compound	space group	case	method	result	lab value
Pt<sub>2</sub>Mg<sub>2</sub>Sc	#59	-	r2SCAN	Bader partial charge averaged over Sc sites 1.65 e; Bader partial charge averaged over Mg sites 1.53 e; Bader partial charge averaged over Pt sites -2.36 e	-
Al<sub>10</sub>Si<sub>2</sub>O<sub>19</sub>	#6	-	r2SCAN	electron effective mass 0.74 m_0	-
SnIr<sub>2</sub>Ge	#59	-	r2SCAN	nearest-neighbour bond length d(Ir–Ge) 2.48 Å; nearest-neighbour bond length d(Ir–Sn) 2.75 Å	-
Sn<sub>5</sub>La<sub>3</sub>	#63	119Sn Mössbauer effect	r2SCAN	site-averaged isomer shift δ<sub>IS</sub> (CaSnO<sub>3</sub> or SnO<sub>2</sub> reference) 2.14 mm/s	-
PtSc<sub>3</sub>	#63	-	r2SCAN	DOS at E<sub>F</sub> 0.90 per eV per atom	-
ZrTl<sub>2</sub>Br<sub>5</sub>F	#107	-	r2SCAN+rVV10	electron effective mass 1.50 m_0	-
Ta<sub>2</sub>YN<sub>4</sub>	#63	-	r2SCAN	DOS at E<sub>F</sub> 0.16 per eV per atom	-
Cm<sub>2</sub>Tl<sub>3</sub>Pb<sub>3</sub>	#47	-	r2SCAN	total magnetization 0.00 μB per formula unit	-
W<sub>3</sub>MgK<sub>4</sub>O<sub>12</sub>	#2	-	r2SCAN	average Bader volume of K 20.4 Å3; average Bader volume of Mg 5.0 Å3; average Bader volume of W 11.8 Å3; average Bader volume of O 19.1 Å3	-
GaCuAc<sub>2</sub>O<sub>6</sub>	#123	-	r2SCAN	conduction-band effective mass parallel to the ab plane 2.5 m_0; electron effective mass along c 0.69 m_0	-
Rh<sub>2</sub>Sr<sub>2</sub>Br	#194	-	r2SCAN+rVV10	electric field gradient (EFG) V<sub>zz</sub> at strontium nuclei -1.32 ×10²¹ V/m²; EFG asymmetry parameter η at the Sr site 0.00; size of the Sr NMR quadrupolar coupling C<sub>Q</sub> 9.77 MHz; highest nuclear quadrupole resonance frequency of strontium 1.63 MHz; electric field gradient (EFG) V<sub>zz</sub> at rhodium nuclei 2.40 ×10²¹ V/m²; EFG asymmetry parameter η at the Rh site 0.00	-
IrEuRbH<sub>6</sub>	#216	-	r2SCAN	electron occupation of the 4p subshell per rubidium atom 6.0; rubidium 4p band centre (filled states only, valence band top at zero) -11.71 eV; electron occupation of the 5d subshell per europium atom 1.1; europium 5d band centre (filled states only, valence band top at zero) -4.59 eV; electron occupation of the 4f subshell per europium atom 7.0; europium 4f band centre (filled states only, valence band top at zero) -0.04 eV	-
NiCrP	#62	-	r2SCAN with spin–orbit coupling	spin-only saturation magnetization μ₀M_s 0.99 T	saturation moment per atom 0.272 μB (polycrystal, 4.2 K, SQUID magnetometry)
ThTlF<sub>5</sub>	#14	-	r2SCAN shifted to the HSE06 gap	long-wavelength index of refraction 1.72; ε<sub>∞</sub> 2.95; real refractive index (589 nm) 1.74; optical anisotropy Δn in the long-wavelength limit 0.014; Δn(589 nm) 0.019; Abbe number V<sub>d</sub> 43	-
CdAl2Se2S2	C2	-	r2SCAN	electron occupation of the 4d subshell per cadmium atom 10; cadmium 4d band centre (filled states only, valence band top at zero) -7.55 eV; electron occupation of the 3p subshell per aluminum atom 1.6; electron occupation of the 4p subshell per selenium atom 4.7; selenium 4p band centre (filled states only, valence band top at zero) -1.71 eV; electron occupation of the 3p subshell per sulfur atom 4.9	-
NbHfGeC	#164	-	r2SCAN	shear modulus 107 GPa; elastic modulus (E) 268 GPa; Poisson's ratio σ 0.26; volumetric mass density 9.80 g/cc; K 183 GPa; universal anisotropy index (5G_V/G<sub>R</sub> + K<sub>V</sub>/K<sub>R</sub> − 6) 0.34	-
Er<sub>2</sub>BaSe<sub>4</sub>	#62	-	r2SCAN+rVV10	bulk/shear modulus ratio 1.84; longitudinal wave velocity 3.92 km/s; transverse acoustic velocity 2.20 km/s; v<sub>m</sub> 2.45 km/s; θ<sub>D</sub> 240 K; amorphous limit of the lattice thermal conductivity 0.50 W/m-K	-
Hf<sub>2</sub>ON<sub>2</sub>	#1	-	r2SCAN shifted to the HSE06 gap	long-wavelength index of refraction 2.48; ε<sub>∞</sub> 6.14; real refractive index (589 nm) 2.57; optical anisotropy Δn in the long-wavelength limit 0.043; Δn(589 nm) 0.053; Abbe number V<sub>d</sub> 20	-
PuYS<sub>3</sub>	#62	-	r2SCAN	Bader partial charge averaged over Y sites 2.02 e; Bader partial charge averaged over Pu sites 1.82 e; Bader partial charge averaged over S sites -1.28 e	-
ScHfSn4	Amm2	-	r2SCAN	Sc 3d projected DOS at the Fermi level (states/eV per Sc atom) 0.54; Hf 5d projected DOS at the Fermi level (states/eV per Hf atom) 0.55; Sn 5s projected DOS at the Fermi level (states/eV per Sn atom) 0.032; Sn 5p projected DOS at the Fermi level (states/eV per Sn atom) 0.17	-
FeTl<sub>2</sub>CsCl<sub>5</sub>	#140	-	r2SCAN+U+rVV10 shifted to the HSE06 gap	long-wavelength index of refraction 1.91; ε<sub>∞</sub> 3.65; real refractive index (589 nm) 1.96; optical anisotropy Δn in the long-wavelength limit 0.031; Δn(589 nm) 0.038; Abbe number V<sub>d</sub> 25	-
SnS	Fddd	-	r2SCAN+rVV10	volumetric mass density 5.07 g/cc	SnS (herzenbergite, Pnma): density 5.22 g/cm³
Sn<sub>2</sub>AlBa	#63	-	r2SCAN	average Bader volume of Ba 29.7 Å3; average Bader volume of Al 16.0 Å3; average Bader volume of Sn 38.2 Å3	-
CrNiCs<sub>2</sub>Se<sub>4</sub>	#15	-	r2SCAN+rVV10	m<sub>e</sub>*[010] 6.5 m_0; effective mass of electrons at an angle of 13° to the crystallographic c axis 7.4 m_0; electron mass in a direction 13° away from the perpendicular to the b–c plane 9.5 m_0	-
IrRu<sub>3</sub>Sc<sub>4</sub>	#139	-	r2SCAN	density of states at the Fermi level with spin-orbit coupling 0.57 per eV per atom; cohesion energy calculated with SO coupling 5.81 eV atom⁻¹	-
RuAc<sub>2</sub>O<sub>6</sub>	#14	-	r2SCAN	nearest-neighbour bond length d(Ru–O) 1.89 Å; nearest-neighbour bond length d(Ac–O) 2.49 Å	-
Sr2ZrIrO6	I4/m	-	r2SCAN	Sr 4d projected DOS at the Fermi level (states/eV per Sr atom) 0.041; Zr 4d projected DOS at the Fermi level (states/eV per Zr atom) 0.038; Ir 5d projected DOS at the Fermi level (states/eV per Ir atom) 1.93; O 2p projected DOS at the Fermi level (states/eV per O atom) 0.20	-
MoFeSr<sub>4</sub>O<sub>8</sub>	#12	-	r2SCAN+U	electron effective mass for density of states calculations 2.9 m_0; effective density of states in the conduction band at 300 K 1.2e+20 cm^-3; separation between the lowest conduction band and the next one of the same spin 0.44 eV; hole effective mass 7.1 m_0; valence-band density-of-states effective mass 6.8 m_0; N<sub>v</sub> at 300 K 4.5e+20 cm^-3	-
Au<sub>2</sub>YbSi<sub>2</sub>	#139	-	r2SCAN	elastic tensor component C<sub>11</sub> 170 GPa; elastic tensor component C<sub>12</sub> 58.5 GPa; elastic tensor component C<sub>13</sub> 94.0 GPa; elastic tensor component C<sub>33</sub> 190 GPa; elastic tensor component C<sub>44</sub> 50.4 GPa; elastic tensor component C<sub>66</sub> 22.4 GPa	-
Zn<sub>17</sub>ScY	#160	-	r2SCAN	ε<sub>1</sub> at 633 nm 1.4; Im(ε) at 633 nm 27	-
Sc<sub>3</sub>SbP	#59	-	r2SCAN	ħω_p 2.29 eV; root-mean-square Fermi velocity 2.83 ×10⁵ m/s; ρ<sub>0λ</sub> product 27.5 ×10⁻¹⁶ Ω m²; smallest intraband plasma frequency 1.56 eV; maximum plasma frequency 2.95 eV; ρλ along the most favorable axis 16.3 ×10⁻¹⁶ Ω m²	-
Sc3NiIn5	P-62m	-	r2SCAN	imaginary dielectric function ε<sub>2</sub> (interband only) at 0.5 eV 46; imaginary dielectric function ε<sub>2</sub> (interband only) at 0.75 eV 34; imaginary dielectric function ε<sub>2</sub> (interband only) at 1 eV 26; imaginary dielectric function ε<sub>2</sub> (interband only) at 1.25 eV 28; imaginary dielectric function ε<sub>2</sub> (interband only) at 1.5 eV 30; imaginary dielectric function ε<sub>2</sub> (interband only) at 2 eV 18	-